Computed values

Q: What does GW (G0W0 from PBE) give for bismuth tantalate (space group Cmmm, orthorhombic) (Cmmm starting structure)?
A: The computed direct gap E_g,dir is 2.762 eV.
In the lab, BiTaO4 (P-1) shows a band gap of 3.06 eV (powder, UV-vis diffuse reflectance).

Q: What does DFT (PBEsol) give for ordered In0.5Al0.5Sb (space group P-4m2, tetragonal) (-0.75% (001) biaxial strain)?
A: The computed direct gap E_g,dir is 0.570 eV.

Q: What does DFT (PBE) give for BaSrCaMgSi2O8 (space group P3m1)?
A: The computed direct gap E_g,dir is 4.774 eV.

Q: What does HSE06@PBE give for ordered W0.75Mo0.25O3 (space group P4, tetragonal) (-3% equibiaxial strain in (001), other strain components zero)?
A: The computed direct gap E_g,dir is 2.608 eV.